## NaScBi2Sb2 (Amm2)
DFT-LDA results
density of states within about 0.4 eV of the Fermi level: 0.418 states/eV per atom

## Sc₄Ir₇Si₆ (Im-3m, no. 229), Hf atom occupying a Sc lattice site (Hf_Sc), 1 in every 8 substituted
AM05 results
density of states within about 0.4 eV of the Fermi level: 0.427 states/eV per atom

## Ag₃Cu₃Sn₂ (Pmm2, no. 25), Cd atom occupying an Ag lattice site (Cd_Ag) (site 1 of 2), 8.33% Cd-doped, at a (100) biaxial strain of -0.75% (ordered structure's axes)
r²SCAN results
density of states within about 0.4 eV of the Fermi level: 0.263 states/eV per atom

## ScVC₂ (R-3m, no. 166), Ti atom occupying a Sc lattice site (Ti_Sc), dopant: Ti, 25%
DFT-LDA results
density of states within about 0.4 eV of the Fermi level: 0.306 states/eV per atom

## famatinite Cu3SbS4 (I-42m), Ge substituting for Sb, 1 in 4
optB88-vdW results
density of states within about 0.4 eV of the Fermi level: 0.340 states/eV per atom

## Co₂NiSi₆ (P-3m1, no. 164), Fe atom occupying a Co lattice site (Fe_Co), dopant: Fe, 12.5%
GGA-PBE results
density of states within about 0.4 eV of the Fermi level: 0.275 states/eV per atom

## CoNiSi₄ (P4/mmm, no. 123)
DFT-LDA results
density of states within about 0.4 eV of the Fermi level: 0.208 states/eV per atom

## NbMoS₂Se₂ (P3m1, no. 156), As atom occupying a Se lattice site (As_Se) (next to 3 Mo), 1 in every 8 substituted
MS2 results
remark: doubtful
density of states within about 0.4 eV of the Fermi level: 0.500 states/eV per atom

## TaTi₃N₄ (P-3m1, no. 164), neutral Ta-site vacancy (V_Ta), 32 atoms per supercell
optB88-vdW results
density of states within about 0.4 eV of the Fermi level: 0.593 states/eV per atom

## PtTe2 (C2/m)
GGA-PBE results
density of states within about 0.4 eV of the Fermi level: 0.387 states/eV per atom
Drude plasma energy (mean over directions): 4.090 eV
resistivity times mean free path, ρλ (mean over directions): 19.20 10⁻¹⁶ Ω m²
measured: PtTe2 (P-3m1): plasma energy 3.43 eV (in the basal plane, 10 K, Drude-Lorentz fit to infrared conductivity)

## A15 V3Si (Pm-3n)
r²SCAN results
density of states within about 0.4 eV of the Fermi level: 1.184 states/eV per atom

## TiSeTe (P-6m2, no. 187)
r²SCAN results
density of states within about 0.4 eV of the Fermi level: 0.520 states/eV per atom

## GeSi3C (P1)
GGA-PBEsol results
density of states within about 0.4 eV of the Fermi level: 0.072 states/eV per atom

## PtSSe (C2/m, no. 12), Sb atom occupying a S lattice site (Sb_S), 1 in every 12 substituted
r²SCAN results
density of states within about 0.4 eV of the Fermi level: 0.174 states/eV per atom

## beta1-Ni₃Si, neutral Si-on-Ni antisite defect (Si_Ni), 32 atoms per supercell
GGA-PBEsol results
density of states within about 0.4 eV of the Fermi level: 0.501 states/eV per atom

## ScTaC₂ (R-3m, no. 166), N atom occupying a C lattice site (N_C), 1 in every 14 substituted
GGA-PBE results
density of states within about 0.4 eV of the Fermi level: 0.148 states/eV per atom

## C15 HfZn2 (Fd-3m), Zr substituting for Hf, 1 in 8
GGA-PBEsol results
density of states within about 0.4 eV of the Fermi level: 0.927 states/eV per atom

## Ta₂NbC₂Si (I4mm, no. 107), Hf atom occupying a Nb lattice site (Hf_Nb), 1 in every 5 substituted
GGA-PBEsol results
density of states within about 0.4 eV of the Fermi level: 0.340 states/eV per atom

## Si₂CGe (R3m, no. 160), As atom occupying a C lattice site (As_C), 1 in every 7 substituted
RPBE results
density of states within about 0.4 eV of the Fermi level: 0.200 states/eV per atom

## cubic NbC, neutral O at an interstitial site (Oᵢ), 32 atoms per supercell
GGA-PBE results
density of states within about 0.4 eV of the Fermi level: 0.346 states/eV per atom

## Al₄Hf₂C₅ (R-3m, no. 166)
DFT-LDA results
density of states within about 0.4 eV of the Fermi level: 0.149 states/eV per atom

## Hf₂Nb₂C₂PN (I4/mmm, no. 139)
vdW-DF-cx results
density of states within about 0.4 eV of the Fermi level: 0.407 states/eV per atom

## AuHO₂ (Pmn2₁, no. 31)
r²SCAN results
density of states within about 0.4 eV of the Fermi level: 0.376 states/eV per atom

## ScCd3 (P63/mmc), neutral Cd interstitial, 24-atom cell
r²SCAN results
density of states within about 0.4 eV of the Fermi level: 0.482 states/eV per atom

## TiZnTe₄ (P2/m, no. 10), neutral Zn-site vacancy (V_Zn), 24 atoms per supercell
r²SCAN results
density of states within about 0.4 eV of the Fermi level: 0.467 states/eV per atom

## WTiS₂Te₂ (P-6m2, no. 187)
vdW-DF-C09 results
density of states within about 0.4 eV of the Fermi level: 0.496 states/eV per atom
spin polarisation near the Fermi level: 10.72 %
largest spin moment on one atom: 0.394 μB

## A15 Ti₃Sb, Cd atom occupying a Sb lattice site (Cd_Sb), dopant: Cd, 25%
optB86b-vdW results
remark: doubtful: the average over energy may be far from the value at the Fermi level itself, and can even change the other way
density of states within about 0.4 eV of the Fermi level: 1.414 states/eV per atom

## LaCu₂Ge₂ (I4/mmm, no. 139)
RPBE results
density of states within about 0.4 eV of the Fermi level: 0.289 states/eV per atom

## HfSTe (P3m1, no. 156), Bi atom occupying a Te lattice site (Bi_Te), 1 in every 9 substituted
DFT-LDA results
density of states within about 0.4 eV of the Fermi level: 0.301 states/eV per atom

## HfNbS₄ (P-3m1, no. 164)
GGA-PBEsol results
density of states within about 0.4 eV of the Fermi level: 0.342 states/eV per atom

## 1T'-MoTe₂
DFT-LDA results
density of states within about 0.4 eV of the Fermi level: 0.367 states/eV per atom

## CuIn5Se8 (F-43m), neutral In vacancy (4-fold site), 28-atom cell
r²SCAN results
density of states within about 0.4 eV of the Fermi level: 0.577 states/eV per atom